Computed values

With revPBE, we obtain for TiVCu3In3 (space group P4mm) a DOS within ~0.4 eV of E$_F$ of 0.727 states/eV per atom.
With DFT-HSE06, we obtain for a (11$\bar{2}$0) slab of rhombohedral zinc germanium nitride (ZnGeN$_2$) (space group R3m) (8.1 Å film) a theoretical E$_g$ (direct) of 1.292 eV. In experiments on bulk ZnGeN2 (Pna21), the band gap is 3.4 eV (photoluminescence).
Calculations on Hg substituting for Cd in Sr3CdF8 (space group Pm-3m) (1 in 4) with DFT-PBE yield an a of 5.777 Å, a mean distance between the dopant and its 8 nearest neighbours of 2.488 Å and a volumetric strain based on volume per atom of 0.592 %.
With DFT-PBE, we obtain for GaBBi2 (space group P3m1) an a of 4.182 Å and a unit cell dimension c of 7.088 Å.
Calculations on zinc-blende ScN (space group F-43m) with PET-MAD-S 1.6 (machine-learned potential) yield a volume per atom of 14 Å³/atom. As measured, ScN (Fm-3m) has a volume of 11.39 Å³/atom (diffraction).
With DFT-PBEsol, we obtain for monoclinic ordered IrPdGe$_{0.75}$Si$_{1.25}$ (space group Pm) a volume per atom of 15 Å³/atom.
With DFT (LDA), we obtain for the neutral N self-interstitial (N$_{i}$) in zinc-blende gallium nitride (space group F$\bar{4}$3m) (32-atom cell) a net μ$_{spin}$ per cell of 1 Bohr magnetons and a highest spin magnetic moment among all atomic sites of 0.189 Bohr magnetons.
With DFT-PBE, we obtain for rhombohedral TaNb$_2$N$_3$(10$\bar{1}$0) surface (space group R32) (7.4 Å film) a work function φ of 4.1 eV.